Simulation summary

PBEsol predicts that HfMoO<sub>5</sub> [Pmn2<sub>1</sub>, #31] (at 4 GPa) has a calculated smallest direct gap of 0.787 eV.
SevenNet-0 (machine-learned potential) gives an isolated sheet of WReS<sub>4</sub> (+1% biaxial strain in its plane) an energy relative to the unstrained cell of 2.626 meV/atom and a mean in-plane stress, positive in tension of 1.407 N/m.
LAK predicts that CuBiO2 [Immm] (-2.25% biaxial strain in the (010) plane) has a calculated band gap of 0.99 eV.
r2SCAN+rVV10 predicts that Pb<sub>3</sub>Ag<sub>3</sub>AsP<sub>2</sub> [P-6, #174] (remark: doubtful: it includes the strain energy of another functional's geometry) has a formation energy of 0.08 eV/atom.
PBEsol predicts that ordered Mg<sub>0.5</sub>Zn<sub>0.5</sub>Te [R3m, #160] has a lattice constant a of 4.406 Å, a lattice constant c of 21.84 Å, a density of 4.679 g/cm³, a mean distance to the nearest neighbour of 2.671 Å, a shortest distance from Zn to its first shell of neighbours of 2.632 Å and a longest distance from Zn to its first shell of neighbours of 2.674 Å.
SevenNet-0 (machine-learned potential) gives HfTaC<sub>2</sub> [P2/m, #10] (+3.6% uniaxial strain along [100]) an energy relative to the unstrained cell of 14.48 meV/atom and a uniaxial stress, positive in tension of 11.09 GPa.
PBE+U gives Sr<sub>2</sub>CoSn<sub>2</sub>O<sub>7</sub> [P-42<sub>1</sub>m, #113] a formation energy of -2.27 eV/atom.
SCAN predicts that PbSO<sub>4</sub> [Pmn2<sub>1</sub>, #31] has a calculated smallest direct gap of 4.411 eV.
LDA predicts that Si3C2Ge [Imm2] (+1.6% uniaxial strain along [100], other dimensions held) has a density of states within about 0.2 eV of the Fermi level of 0.130 states/eV per atom.
PBEsol predicts that ZrO<sub>2</sub> [P4<sub>2</sub>/nmc, #137] (-3% uniaxial strain along [001]) has a calculated smallest direct gap of 3.701 eV. Experimentally, ZrO2 (tetragonal, P42/nmc) has a smallest direct gap of 5.87 eV (film, nanostructure, 5 nm layers in Al2O3 nanolaminate, Al2O3 absorption subtracted, optical transmission and reflection).
vdW-DF-C09 predicts that wurtzite InSb [P63mc] (started as wurtzite) (remark: doubtful) has a shear modulus (Hill average) of 16.94 GPa, a Young's modulus (Hill average) of 44.78 GPa, an elastic constant C11 of 65.60 GPa, an elastic constant C12 of 35.82 GPa, an elastic constant C13 of 23.10 GPa and an elastic constant C33 of 81.76 GPa. In experiments on InSb (F-43m), the shear modulus is 22.1 GPa (isotropic average of measured elastic constants). In experiments on InSb (zincblende, F-43m), the Young's modulus is 61.9 GPa (isotropic polycrystal average).
PBE+D3(BJ) predicts that ReSTe [R3m] has a volume of 19.7 Å³/atom. In the lab, ReSTe (F-43m) shows a volume of 21.11 Å³/atom (296 K, diffraction).
PBE predicts that orthorhombic NaZnHCl2 [Pmmm] (under 20 GPa pressure) has a volume of 13.4 Å³/atom.
PBE gives Li<sub>3</sub>Ag<sub>3</sub>Sn<sub>2</sub> [Pmm2, #25] (-1.5% biaxial strain in the (001) plane) a longest distance from Li to its first shell of neighbours of 3.031 Å and a strain normal to the (001) plane of 1.288 %.
AM05 predicts that ordered Hf<sub>0.5</sub>Zr<sub>0.5</sub>O<sub>2</sub> [R-3m, #166] has a mean electron effective mass of 0.83 m_e.
PBE+U predicts that Ca<sub>2</sub>LaFeO<sub>6</sub> [R-3, #148] (-1.2% biaxial strain in the (0001) plane) has a largest spin moment on one atom of 3.122 μB.
PBE predicts that CuCrO2 [C2/m] has a volume of 11.1 Å³/atom. As measured, CuCrO2 (R-3m) has a volume of 10.91 Å³/atom (diffraction).
PET-OMat-S (machine-learned potential) predicts that TaNbN2 [Pmm2] (+2% biaxial strain in the (010) plane) has a volume of 11.4 Å³/atom.
rev-vdW-DF2 predicts that CsGeBrI<sub>2</sub> [P4/mmm, #123] (on the lattice of CsGeClI2) has an elastic constant C44 of 11.62 GPa, a Poisson's ratio (Hill average) of 0.268, a longitudinal speed of sound in a polycrystal of 3.113 km/s, a transverse speed of sound in a polycrystal of 1.753 km/s and an elastic Debye temperature of 171.8 K.
PBEsol predicts that YTaO<sub>4</sub> [P-4m2, #115] (at 4.5 GPa) has a hole mass (harmonic mean over directions) of 1.290 m_e.
mBJ predicts that ordered PbS<sub>0.375</sub>Se<sub>0.625</sub> [Pm, #6] (+1.6% biaxial strain in the (001) plane, other dimensions held) (remark: doubtful) has a hole mass (harmonic mean over directions) of 0.203 m_e.
PBEsol predicts that SrSi<sub>2</sub> [P-3m1, #164] has a density of states within about 0.2 eV of the Fermi level of 0.232 states/eV per atom.
LDA predicts that Ba<sub>2</sub>HfPbO<sub>6</sub> [P4/mmm, #123] (at 2.5 GPa) has a volume of 14.5 Å³/atom.
PET-MAD-S 1.6+D3(BJ) (machine-learned potential) predicts that MgZn<sub>5</sub>S<sub>6</sub> [Cm, #8] (+1% uniaxial strain along [001]) has an energy relative to the unstrained cell of 0.456 meV/atom and a uniaxial stress, positive in tension of 0.739 GPa.